Simulation summary

| Compound | Space group | Case | Theory | Remark | Result | experiment |
|---|---|---|---|---|---|---|
| Co4AuSn5 | P4/mmm | - | DFT-r2SCAN | doubtful: it includes the strain energy of another functional's geometry | formation energy per atom 0.27 eV atom⁻¹ | - |
| AgAlPbSe4 | I-4 | - | PET-OMAD-S (machine-learned potential) | - | bulk modulus 27 GPa | - |
| TiCd3 | Pmmn | - | DFT-r2SCAN | - | D(E) averaged from about 0.2 eV below to about 0.2 eV above E_F 0.879 states/eV per atom | - |
| CsClF6 | R-3m | - | AM05 | - | formation energy per atom -1.36 eV atom⁻¹ | - |
| In4GaAs4Bi | R3m | - | DFT-HSE06 | - | calculated band-gap energy 0.00 eV | - |
| C5H6N4O | P21 | - | RS-DDH | - | calculated direct gap E_g,dir 4.657 eV | - |
| CSe2 | Cmce | at 0.5 GPa | DFT (LDA) | doubtful: it relaxed to a cell whose proportions differ from the given one's by over 8% | bulk modulus 16 GPa | - |
| Pb4SSe2Te | P4mm | - | DFT-PBEsol | - | length of lattice vector a 4.349 angstrom; unit-cell edge length c 12.37 angstrom; density 8.132 g cm⁻³; average nearest-neighbor distance ⟨d_NN⟩ 2.949 angstrom | - |
| alpha-O | C2/m | at 3 GPa | mBJ | doubtful | hole effective mass (harmonic mean over directions) 6.055 m_e | - |
| MoV3O8 | P2/m | - | r²SCAN+rVV10 | - | net spin moment 0.34 μB/atom | - |
| WMo2Se6 | P-6m2 | +3% biaxial strain parallel to (0001), zero out-of-plane strain | r²SCAN+D3(BJ) | - | hole effective mass (harmonic mean over directions) 0.885 m_e; E(ε) − E(0) 24.96 meV/atom; average in-plane stress (σ_xx + σ_yy)/2 (tensile > 0) 6.099 GPa | - |
| InScN2 | P-3m1 | P-3m1 order with 25% unlike pairs | SevenNet-0 (machine-learned potential) | - | formation energy per atom -0.84 eV atom⁻¹ | - |
| TiNiSi2 | Cmcm | - | DFT-PBEsol | - | average volume per atom 13.4 Å³ per atom | - |
| In5P3As2 | C2 | - | B1WC | - | calculated direct gap E_g,dir 0.911 eV | In5P3As2 (alloy, F-43m): band gap = 0.93 eV (film, 4 K, photoluminescence) |
| Ta2Co3NiSi4 | C222 | - | DFT-r2SCAN | - | D(E) averaged from about 0.2 eV below to about 0.2 eV above E_F 0.447 states/eV per atom; spin polarization near the Fermi level 8.27 %; Voigt–Reuss–Hill shear modulus 111.0 GPa; Young's modulus E in the Hill approximation 286.3 GPa; maximum atom-resolved spin moment 0.333 Bohr magnetons; isotropic Poisson ratio (VRH) 0.290 | - |
| Li4NiN2 | Immm | - | DFT-PBEsol | not the ground state | formation energy per atom -0.32 eV atom⁻¹ | - |
| Sr2UCu2S5 | C2/m | - | DFT-PBEsol | - | maximum atom-resolved spin moment 1.733 Bohr magnetons | - |
| Ag2HfWO6 | Fm-3m | - | PET-OMat-S+D3(BJ) (machine-learned potential) | - | lowest Γ-point phonon frequency excluding acoustic modes (imaginary reported as negative) -144.8 cm⁻¹ | - |
| TiMoS2Se2 | P3m1 | - | r²SCAN+D3(BJ) | - | D(E) averaged from about 0.2 eV below to about 0.2 eV above E_F 0.257 states/eV per atom | - |
| Zn2SnGeN4 | Pmn21 | +2.25% biaxial strain in the (010) plane | PET-MAD-S 1.6 (machine-learned potential) | - | E(ε) − E(0) 12.38 meV/atom; average in-plane stress (σ_xx + σ_yy)/2 (tensile > 0) 6.946 GPa | - |
| CsKZn2P2 | P-3m1 | - | PET-OMat-S (machine-learned potential) | - | bulk modulus 35 GPa | - |
| La4CoAg2 | C2/m | - | vdW-DF3-opt2 | - | D(E) averaged from about 0.2 eV below to about 0.2 eV above E_F 0.904 states/eV per atom | - |
| TiMoMn4 | F-43m | - | r²SCAN+rVV10 | doubtful: it includes the strain energy of another functional's geometry | formation energy per atom 0.13 eV atom⁻¹ | - |
| Sn2S3Te | P3m1 | +3% uniaxial strain along [1-100] | rev-vdW-DF2 | - | length of lattice vector a 3.841 angstrom; unit-cell edge length c 12.20 angstrom; density 5.023 g cm⁻³; average nearest-neighbor distance ⟨d_NN⟩ 2.666 angstrom; minimum distance from Te to its nearest neighbors 2.937 angstrom; maximum first-shell bond length around tellurium 2.960 angstrom | - |
| Cu2ZnO4 | I41/a | - | DFT-PBEsol | - | calculated band-gap energy 0.59 eV | - |
| HfZrTaNbSn2 | Ama2 | - | PET-OMAD-S (machine-learned potential) | - | Voigt–Reuss–Hill shear modulus 34.00 GPa; Young's modulus E in the Hill approximation 93.68 GPa; maximum phonon frequency at Γ (simulation cell) 239.7 cm⁻¹; E − E(C2 ordering) 0.542 meV/atom; isotropic Poisson ratio (VRH) 0.378; polycrystalline longitudinal elastic wave velocity v_l 4.058 km s⁻¹ | - |
| Ni7SnAl4 | P-3m1 | - | HSEsol | - | calculated band-gap energy 0.00 eV | - |
| Y2ScBiS6 | C2/m | lattice fixed to that of Y2LuScS6 | AK13 | - | electron effective mass 0.53 m_e | - |
| VHg | Pm-3m | - | DFT-PBEsol | not the ground state | average volume per atom 17.2 Å³ per atom | - |
| V5Cr3 | P4/mmm | - | DFT-r2SCAN | - | formation energy per atom 0.03 eV atom⁻¹ | - |
| Zn5SeTe4 | I-4 | - | DFT-HSE06 | - | calculated band-gap energy 2.14 eV | - |
| CaLa2CoBi | Imma | +0.5% biaxial strain in the (001) plane | DFT-r2SCAN | - | average volume per atom 29.6 Å³ per atom | - |